First-principles data

formula	space group	system	functional	remark	result	lab value
HgZn3Se3Te	R3m	-	r²SCAN	-	hole mass (harmonic mean over directions) 0.193 m_e	-
PtZn	Pmmn	in the PtAg lattice	GGA-PBEsol	-	elastic Debye temperature 196.6 K	-
FePdS2	P-6m2	at a pressure of 4 GPa	GGA-PBEsol	-	volume 14.2 Å³ per atom	-
SrBiSbB2O7	R3	-	MACE-MPA-0 (machine-learned potential)	-	lowest optical phonon at the zone centre (negative if imaginary) 21.00 cm⁻¹	-
Au2CuGe4	R-3m	-	GGA-PBEsol	-	energy of formation 0.04 eV per atom	-
PbGe3SSe3	Cm	uniaxially strained by -1.5% along [010]	r2SCAN+rVV10	-	volume 24.0 Å³ per atom	-
Mn2RuGaN	P4/mmm	-	PET-OMat-S (machine-learned potential)	-	elastic constant C44 85.10 GPa; Poisson's ratio (Hill average) 0.274; longitudinal speed of sound in a polycrystal 5.788 km/s; transverse speed of sound in a polycrystal 3.228 km/s; elastic Debye temperature 472.9 K	-
Ir7In	Fm-3m	-	PET-OMAD-S (machine-learned potential)	-	shear modulus (Hill average) 188.2 GPa; Young's modulus (Hill average) 464.5 GPa; elastic constant C11 480.9 GPa; elastic constant C12 196.6 GPa; elastic constant C44 227.0 GPa; Poisson's ratio (Hill average) 0.234	-
Hf2TiN	Cmmm	-	HSE12s	without LO-TO splitting	top optical phonon 688 cm⁻¹	-
BaAgZn6	P4/mmm	-	PET-OMAD-S (machine-learned potential)	-	energy of formation -0.07 eV per atom	-
GeMg3O4	R-3m	-	r²SCAN	-	mean electron mass 1.02 electron masses	-
C14H10N4O4	P-1	uniaxially strained by -2.4% along [100]	rVV10	-	volume 10.1 Å³ per atom	unstrained C14H10N4O4 (P-1): volume = 10.53 Å³/atom (298 K, diffraction)